Computed values

yttrium oxyorthogermanate (C2/c), point defect Cu_Ge, 1 in 4; vdW-DF-cx+U; net spin magnetic moment per cell 2.999 Bohr magnetons; maximum local spin moment 0.937 Bohr magnetons
SnSr4P (101) (P4/mmm), 4.4 Å film; HSE06; density of states N(E) averaged over approximately E_F ± 0.2 eV 0.500 states/eV per atom
NiZrGe (001) (Pnma), 7.3 Å film; LDA (remark: doubtful: it includes the strain energy of another functional's geometry); specific surface energy 2.62 J m-2
Ni7Pt4Fe (P-1); PBEsol; wavenumber of the lowest-lying optical phonon at the Brillouin zone centre (negative if imaginary) 92.39 cm⁻¹
CaKAs (P4/nmm), point defect V_K^0, 24-atom cell; r2SCAN; net spin magnetic moment per cell 1 Bohr magnetons; maximum local spin moment 0.234 Bohr magnetons
Zr3PAs (Cmcm); PBEsol; enthalpy of formation -1.04 eV/atom
Ti5Te4 (I4/m), Br substituting for Te, 1 in 12; BEEF-vdW (remark: doubtful: it includes the strain energy of another functional's geometry); ΔE_sub 0.43 eV
Zr3Te2Se (R32); r2SCAN; mass per unit volume 7.334 g/cc; mean NN distance 2.855 Å; a 6.472 Å; lattice constant c 11.38 Å; average distance between Te and its 6 nearest neighbours 2.890 Å; average distance between Se and its 6 nearest neighbours 2.843 Å
orthorhombic calcium metastannate (100), 11.4 Å film; r²SCAN+rVV10; calculated direct gap E_g,dir 2.167 eV
VTi2O4 (100) (Fdd2), 4.7 Å film; HSE06; maximum local spin moment 1.421 Bohr magnetons
covellite copper(II) sulphide, point defect V_Cu^0 (3-fold site), 36-atom cell; r2SCAN; density of states N(E) averaged over approximately E_F ± 0.4 eV 0.384 states/eV per atom
ScY5Sb6 (C2/m), point defect Ge_Sb (site 2 of 2), 1 in 18; HSE06; density of states N(E) averaged over approximately E_F ± 0.4 eV 0.128 states/eV per atom
Mo6NbTa5 (Immm); r2SCAN; a 4.555 Å; b-axis lattice constant 6.435 Å; lattice constant c 13.62 Å; mass per unit volume 13.09 g/cc; mean NN distance 2.779 Å; shortest interatomic distance 2.777 Å
CoPtNi2Al4 (I4/mmm), Si substituting for Al, 1 in 16; PBEsol+DMFT; maximum PM-phase persistent d-shell moment 0.436 Bohr magnetons; maximum equal-time d-shell moment 1.369 Bohr magnetons
MnCrO4 (Cmcm), point defect Sc_Cr, 1 in 6; HSE06 (remark: not the ground state; doubtful: the cell's symmetry or starting geometry may have kept it from a lower structure); calculated largest E_g near the Fermi energy 1.590 eV; calculated energy gap between occupied and unoccupied states 1.590 eV
ZrHfN (11-20) (P3m1), 8.1 Å film; r2SCAN; specific surface energy 2.19 J m-2
In3Pt2Ca3 (P31m), point defect Ir_Pt, 1 in 6; LDA (remark: doubtful: it includes the strain energy of another functional's geometry); ΔE_sub 1.29 eV
triclinic cupric tungstate; HISS (remark: not the ground state); maximum local spin moment 0.814 Bohr magnetons [measured: ordered moment = 0.67 μB (for Cu)]
VCsCl6 (010) (C2/m), 13.8 Å film; HSE03; EA 6.08 eV
Cu2CdSiS2Te2 (C2), Bi substituting for Te, 1 in 8; r2SCAN; a 12.33 Å; b-axis lattice constant 5.799 Å; lattice constant c 5.813 Å; mean dopant–neighbour distance over the 4 closest atoms 2.704 Å; ΔV_atom/V_atom 0.496 %
orthorhombic silicon(IV) sulfide, point defect Ir_Si, 1 in 16; r²SCAN+rVV10; net spin magnetic moment per cell 1 Bohr magnetons; maximum local spin moment 0.427 Bohr magnetons
SnSi2Ge3 (010) (Cmc21), 10.5 Å film, hydrogen-capped; PBEsol (remark: doubtful: the gap is so narrow that the bands may be crossed or inverted); calculated direct gap E_g,dir 0.050 eV
Zn4AgAu2 (C2/m); r2SCAN; a 7.565 Å; b-axis lattice constant 4.390 Å; lattice constant c 7.430 Å; mass per unit volume 10.88 g/cc; mean NN distance 2.598 Å; average distance between Au and its 11 nearest neighbours 2.776 Å
beta-quartz silicon(IV) oxide; MACE-MPA-0 (machine-learned potential); enthalpy of formation -2.97 eV/atom [measured: SiO2 (phase not stated): formation enthalpy = -217.7 kcal/mol (298 K, crystalline)]
bismuth oxyselenide (001) (C2/c), 5.7 Å film; HISS; calculated VBM–CBM gap 3.18 eV
AlIrMo4Nb2 (Pm), point defect V_Al^0, 32-atom cell; HSE03; density of states N(E) averaged over approximately E_F ± 0.4 eV 0.854 states/eV per atom
sodium nickel dioxide (Pmmn); r2SCAN; volume 9.7 Å³ per atom [measured: NaNiO2 (C2/m): volume = 9.98 Å³/atom (diffraction)]
RbSbO2 (001) (C2/c), 9.3 Å film; HSE06; specific surface energy 0.26 J m-2
BaMg6Zn4 (P-6m2), neutral Mg vacancy (11-fold site), 33-atom cell, from the pure elements; r2SCAN; formation enthalpy 1.40 eV
Ni2YbP2 (100) (I4/mmm), 9.6 Å film; r²SCAN+rVV10; calculated VBM–CBM gap 0.00 eV
La2Ru2CGe2 (C2/m), S substituting for C, 1 in 4; r2SCAN; ΔE_sub -1.57 eV
SbSeCl (R-3m), sheet, 1 layer; rVV10; hole conductivity effective mass (directional harmonic mean) 1.004 mₑ